Computed values

According to PET-OMat-S (machine-learned potential), C4GeSi4Sn (P3m1, #156) has a cell volume per atom of 13 Å^3/atom.
According to DFT (LDA), AgInMgPd (F-43m, #216) has a cell volume per atom of 17 Å^3/atom.
At the DFT-HSE06 level, Ge3Si5 (R3m, #160) (-0.8% [0001] uniaxial strain) shows a cell volume per atom of 21 Å^3/atom.
According to PET-OMat-S (machine-learned potential), D022 niobium trialuminide (-1% [100] uniaxial strain) has a cell volume per atom of 16 Å^3/atom.
According to DFT-r2SCAN, AgAuCuTe4V (P222, #16) has a cell volume per atom of 30 Å^3/atom.
According to DFT-r2SCAN, AlIn2O6Sc (R-3, #148) has a cell volume per atom of 11 Å^3/atom.
At the PET-OMat-S (machine-learned potential) level, CInTi2 MAX phase shows a cell volume per atom of 15 Å^3/atom.
At the r2SCAN+rVV10 level, HfS2Te2Zr (P3m1, #156) shows a cell volume per atom of 27 Å^3/atom.
At the optB88-vdW level, HfSe2 (R-3m) shows a cell volume per atom of 26 Å^3/atom.
According to DFT-r2SCAN, Mg2Zn2S3Se (P3m1) (+2% uniaxial strain along [11-20]) has a cell volume per atom of 22 Å^3/atom.
At the SCAN0 level, KLiMgSe2 (I-4m2, #119) shows a cell volume per atom of 25 Å^3/atom.
According to DFT-r2SCAN, L12 Ni3V (Pm-3m, #221) has a cell volume per atom of 11 Å^3/atom. Experimentally, Ni3V (I4/mmm) has a volume of 11.14 Å³/atom (diffraction).
At the MACE-MPA-0 (machine-learned potential) level, CoFeNbSi (F-43m, #216) shows a cell volume per atom of 12 Å^3/atom.
According to DFT-r2SCAN, CGe8Si7 (R3m, #160) has a cell volume per atom of 20 Å^3/atom.
At the DFT-PBEsol level, Pb4SSnTe4 (R-3m, #166) (biaxially strained by -1% in the (10-10) plane) shows a cell volume per atom of 31 Å^3/atom.
At the DFT (LDA) level, Si4C3Ge (Pmm2) (at 3 GPa) shows a cell volume per atom of 12 Å^3/atom.
According to MACE-MPA-0 (machine-learned potential), CuLa2LiO2Te2 (P-4m2, #115) has a cell volume per atom of 21 Å^3/atom.
At the PET-MAD-S 1.6 (machine-learned potential) level, 3C-silicon carbide (F-43m, #216) (biaxially strained by +0.5% in the (110) plane) shows a cell volume per atom of 10 Å^3/atom. Measurements on unstrained SiC (F-43m) find a volume of 10.35 Å³/atom (diffraction).
At the rev-vdW-DF2 level, AuSiSr (I-4m2, #119) shows a cell volume per atom of 24 Å^3/atom.
According to PBEsol+SOC, CaCuFTe (P4/nmm, #129) (biaxially strained by -0.75% in the (001) plane) has a cell volume per atom of 18 Å^3/atom.
At the MACE-MPA-0 (machine-learned potential) level, AsAuKRb (P2_1/m, #11) shows a cell volume per atom of 32 Å^3/atom.
At the DFT-HSE06 level, AgAl (Cmcm, #63) shows a cell volume per atom of 17 Å^3/atom. In the lab, AgAl (R-3m) shows a volume of 17.18 Å³/atom (diffraction).
At the HISS level, AgIn4Ni (P4/mmm, #123) (pressurized to 1.5 GPa) shows a cell volume per atom of 21 Å^3/atom.
At the WC level, B2 RuAl (Pm-3m) shows a cell volume per atom of 13 Å^3/atom. In the lab, RuAl (Pm-3m) shows a volume of 13.39 Å³/atom (diffraction).
At the r2SCAN+D3(BJ)-ATM+SOC level, AsO8SbScY (I-4m2, #119) shows a cell volume per atom of 13 Å^3/atom.
At the DFT-r2SCAN level, CuAu-type copper indium sulfide shows a cell volume per atom of 21 Å^3/atom. In the lab, CuInS2 (I-42d) shows a volume of 21.04 Å³/atom (diffraction).
At the DFT-PBEsol level, Be2Mg3Se5 (R3m, #160) shows a cell volume per atom of 22 Å^3/atom.
According to CHGNet 0.3.0 (machine-learned potential), BaLu4O8Pb (Amm2, #38) (biaxially strained by +1.5% in the (001) plane) has a cell volume per atom of 15 Å^3/atom.
According to GAM, Ca3AgIn2 (P4/mmm) has a cell volume per atom of 29 Å^3/atom.
According to DFT (LDA), BrCdSb (P2_1/m, #11) (remark: doubtful: this method may have relaxed the cell to another structure than the given one) has a cell volume per atom of 29 Å^3/atom.
At the PET-OMAD-S (machine-learned potential) level, CdPt2 (P-3m1, #164) shows a cell volume per atom of 16 Å^3/atom.
At the r2SCAN+D3(BJ)-ATM level, Ba2Cl2HgO2 (C2/m, #12) shows a cell volume per atom of 25 Å^3/atom.